Simulation summary

crystal, space group, system, method, remark, result, experimental value
Ga12Zr, Fm-3m, -, HISS, -, lowest ω_opt(Γ) (< 0 if imaginary) -85.57 cm^-1, -
ordered Sr0.75Ca0.25Se, Pm-3m, +2.25% shear strain between [110] and [001], r2SCAN, -, theoretical band gap 2.6 eV, -
Nb3C2, P4/mbm, -, PET-MAD-S 1.6 (machine-learned potential), -, atomic volume 12 Å^3/atom, -
HgCdSTe, R3m, +2% biaxial strain in the (0001) plane, Stillinger-Weber (force field), -, atomic volume 30 Å^3/atom, -
Sc4RhAu2Ga, R-3m, -, PBEsol, -, theoretical band gap 0.0 eV, -
Rn, Fm-3m, started as R-3m, HSE06+D3, -, bulk modulus B0 2 GPa, -
LiPO2, P21/m, -, HSE06+D3, -, theoretical smallest direct gap 4.788 eV, -
MnFeSn2, P4/mmm, -, PET-OMat-S (machine-learned potential), not the ground state, isotropic shear modulus μ (Hill approximation) 35.71 GPa; polycrystalline Young's modulus (Hill) 97.98 GPa; second-order elastic constant C11 169.3 GPa; second-order elastic constant C12 111.4 GPa; second-order elastic constant C13 97.05 GPa; second-order elastic constant C33 200.2 GPa, -
Mn2CaSb2, P-3m1, +1% biaxial strain in the (0001) plane, r2SCAN, not the ground state, N(E) within ~0.2 eV of EF 0.589 states/eV per atom; spin polarization P close to the Fermi level -17.54 %; largest single-site spin moment (m_max) 4.005 Bohr magnetons, "unstrained Mn2CaSb2 (P-3m1): ordered moment = 3.46 μB (for Mn, neutron diffraction)"
chalcopyrite InAgS2, -, -, PET-OMat-S (machine-learned potential), -, enthalpy of formation -0.4 eV per atom, -
Ba2ZnSn, Imm2, -, PBEsol, -, average band velocity magnitude at EF 3.024 10⁵ m/s, -
Mg2GeSe4, Fd-3m, -, mBEEF, -, atomic volume 23 Å^3/atom, -
NiMg2O3, P-3m1, -, evGW@r²SCAN, -, theoretical band gap 6.2 eV, -
AlZnMg2, P4mm, -, r²SCAN+D4, doubtful: it includes the strain energy of another functional's geometry, enthalpy of formation 0.0 eV per atom, -
SnPb7Se8, Fm-3m, +1% biaxial strain in the (001) plane, rSCAN, -, atomic volume 30 Å^3/atom, -
AgNi4Ir, P3m1, -, PBEsol, -, transverse elastic wave velocity in the polycrystal 2.497 km/s; elastic-constant Debye temperature TD 361.6 K, -
Y2BaSe3, P-3m1, P-3m1 order, HSE06, doubtful: it includes the strain energy of another functional's geometry, relative energy E_rel (reference: C2/m ordering) 18.94 meV per atom, -
C14H18Br2At2N2, P-1, -, PBEsol, -, isotropic shear modulus μ (Hill approximation) 2.29 GPa; polycrystalline Young's modulus (Hill) 5.86 GPa; polycrystalline Poisson's ratio ν (Hill average) 0.281; longitudinal sound velocity vl (polycrystalline) 1.690 km/s; transverse elastic wave velocity in the polycrystal 0.933 km/s, -
Y6In3O2, I4/mmm, -, HISS, -, theoretical band gap 0.0 eV, -
Au4Ti, I4/m, +1.5% uniaxial strain along [110], r2SCAN, -, N(E) within ~0.2 eV of EF 0.624 states/eV per atom; E_strained − E_unstrained 0.922 meV per atom; uniaxial stress σ (positive in tension) 1.181 GPa, -
Zn2MnBa2As2O2, I4/mmm, spins alternating (110) planes, PBEsol, -, atomic volume 19 Å^3/atom, -
Zn3RhLa4, Pmm2, -, PBEsol, without LO-TO splitting, highest Γ-point phonon frequency 179 cm^-1, -
Sn5MgO6, P4mm, at 4.5 GPa, HSE06@PBE, -, theoretical band gap 0.5 eV, -
cubic antiperovskite SnBa3O, -, +3% uniaxial strain along [001], PBEsol, -, lowest ω_opt(Γ) (< 0 if imaginary) 37.82 cm^-1, -
InHf4C3, P63/mmc, -, LDA, doubtful: it includes the strain energy of another functional's geometry, enthalpy of formation -0.9 eV per atom, -
FeCuBr2I2, P1, +2% biaxial strain in the (010) plane, WC, -, largest single-site spin moment (m_max) 3.437 Bohr magnetons, -
Rh8HfAl3, P3m1, -, MS-B86bl, -, N(E) within ~0.4 eV of EF 0.796 states/eV per atom, -
YBaSb, I4/mmm, -, PET-MAD-S 1.6 (machine-learned potential), -, isotropic shear modulus μ (Hill approximation) 21.16 GPa; polycrystalline Young's modulus (Hill) 53.62 GPa; second-order elastic constant C11 62.10 GPa; second-order elastic constant C12 28.65 GPa; second-order elastic constant C13 23.29 GPa; second-order elastic constant C33 70.71 GPa, -
AgBGeSe4, I-4, -, r2SCAN, -, enthalpy of formation -0.2 eV per atom, -
Ni2Mn, C2/m, -, PBEsol, -, average nearest-neighbor distance at the 12-coordinate Mn site 2.506 Å, -
Cu4Pt3, R3m, +2% biaxial strain in the (0001) plane, r2SCAN, -, atomic volume 14 Å^3/atom, -
W3NbS5Te3, P3m1, +3% biaxial strain in the (0001) plane, rev-vdW-DF2, -, theoretical band gap 0.0 eV, -